DFT results

With r²SCAN, we obtain for ZrWFe2 in P4/mmm a lowest zone-centre optic mode frequency (negative when imaginary) of 106.9 cm-1.
Calculations on AlBP2 in P-4m2 (-0.5% uniaxial strain along [110]) with PBEsol on HSE06 bands + spin-orbit coupling (remark: doubtful) yield an average hole mobility perpendicular to the stress at 300 K of 503.5 cm² V⁻¹ s⁻¹.
With r²SCAN, we obtain for NaHF2 in R-3m, no. 166 a unit-cell parameter a of 3.426 Å, a lattice parameter c of 13.71 Å, a theoretical density of 2.216 g/cm^3, an avg. NN distance rNN of 1.423 Å and an avg. distance from Na to its 6 NNs of 2.288 Å. In experiments on NaHF2 (R-3m), a = 3.468, c = 13.76 Å (298 K, X-ray powder diffraction with a tungsten internal standard) and the density is 2.14 g/cm³.
Calculations on Ba4AsBiO in I4mm with GGA-PBEsol yield a calculated minimum direct band gap of 0.499 eV.
Calculations on orthorhombic LaGaO3 in Pnma, no. 62 (ε_biax = +1.5% in the (001) plane, all other strains zero) with GGA-PBEsol (remark: without LO-TO splitting) yield a highest-frequency Γ mode without LO–TO splitting of 642 cm-1.
With optB88-vdW, we obtain for TaAu3 in P-6m2 (remark: doubtful: it includes the strain energy of another functional's geometry) an enthalpy of formation of -0.04 eV/atom.
Calculations on HfZrIn in I4mm, no. 107 with GGA-PBEsol yield a room-temperature resistivity of 35.6 μΩ cm.
Calculations on Mo3S3Se2Te in Cm with r2SCAN+D3(BJ) (remark: doubtful) yield a me* of 0.66 mₑ.
With r²SCAN, we obtain for In2Ga4AlP7 in Imm2 (+2% uniaxial strain along [100], other dimensions held) a calculated minimum direct band gap of 1.479 eV.
Calculations on Ti2Cu2C in R-3m, no. 166 (in the Ti2Au2C lattice) with HSE yield a density of states N(E) averaged over approximately EF ± 0.2 eV of 0.365 states/eV per atom.
With HSE, we obtain for NbRuAl in P-6m2, no. 187 a calculated bandgap energy of 0.00 eV.
With GGA-PBEsol, we obtain for In3AlAs3Sb in Pm an average volume per atom of 28.3 Å3/atom.
Calculations on HfAuCuIn in F-43m, no. 216 with HSE (remark: doubtful: it includes the strain energy of another functional's geometry) yield an enthalpy of formation of -0.32 eV/atom.
Calculations on TiNiCuAl in P-6m2 with r2SCAN+SOC yield an average volume per atom of 13.5 Å3/atom.
Calculations on BaGaSi in P-6m2 with PET-OMat-S (machine-learned potential) yield an average volume per atom of 27.3 Å3/atom.
Calculations on In2Ga3P2Sb3 in R3m, no. 160 with r²SCAN yield a calculated bandgap energy of 0.00 eV.